r2SCAN predicts that CuN3W2 in P6_3/mmc has a ΔHf of -0.41 eV per atom.
r2SCAN predicts that Ga2O4Ra in I-4 has a crystallographic density Dx of 5.87 g/cm^3 and a cohesive energy of 4.99 eV per atom.
r2SCAN+rVV10 gives Ca5Zn3Ga3 in Amm2 a crystallographic density Dx of 3.78 g/cm^3, a cohesive energy of 2.70 eV per atom and a D(EF) of 0.549 per eV per atom.
r2SCAN gives CaP2Pd2 in I4/mmm a lowest Drude plasma frequency in any crystal direction of 4.47 eV, a maximum plasma frequency over all directions of 6.17 eV, a root-mean-square Fermi speed ⟨v_F²⟩^(1/2) of 6.91 10⁵ m/s, a resistivity–mean free path product of 13.2 10⁻¹⁶ Ω m², a ρλ along the best axis of 9.6 10⁻¹⁶ Ω m² and a worst-axis ρλ product of 16.2 10⁻¹⁶ Ω m².
r2SCAN with independent particles and HSE06's gap, where absorption reaches 1 per μm gives Al2Li3Nb3O12 in R3 (gap: HSE06, wavelength: 589, thickness: 500) (remark: by direct transitions alone, 0.09 eV above the indirect gap) a threshold energy hν for an absorption coefficient of 1 per micron of 4.33 eV.
r2SCAN gives S4Y3 in Pm-3m a cell volume per atom of 23.6 Å³/atom.
r2SCAN gives alpha-disodium disulfide in P-62m a cell volume per atom of 22.3 Å³/atom. In experiments on Na2S2 (R-3m), the volume is 26.23 Å³/atom (diffraction).
vdW-DF3-opt2 predicts that AgHg2NbF6 in P-31m has a net magnetization of 0.00 Bohr magnetons per atom.
r2SCAN predicts that BaN2Sn in P6_3/mmc has a ΔHf of -0.25 eV per atom.
rev-vdW-DF2 gives YSeI in Pmmn a crystallographic density Dx of 4.70 g/cm^3 and an energy relative to competing phases of 1 meV per atom.
r2SCAN predicts that As2GeTe2 in P2_1/m has a crystallographic density Dx of 5.68 g/cm^3, a cohesive energy of 2.80 eV per atom and a D(EF) of 0.114 per eV per atom.
r2SCAN+rVV10 gives Zr4P3Te2 in R-3m a maximum plasma frequency over all directions of 4.25 eV and a largest minus smallest principal plasma frequency of 3.43 eV.
rev-vdW-DF2 gives ClKO6P4 in P6/mmm a crystallographic density Dx of 2.67 g/cm^3 and an energy relative to competing phases of 89 meV per atom.
PBEsol predicts that B4NbSc in P6/mmm has an electrical resistivity at 300 K of 8.0 micro-ohm cm.
r2SCAN gives B2Os2Pr in Fddd a crystallographic density Dx of 11.86 g/cm^3, an energy relative to competing phases of -55 meV per atom and a D(EF) of 0.36 per eV per atom.
r2SCAN predicts that La3Pt4Zn4 in Immm has a net magnetization of 0.00 Bohr magnetons per atom.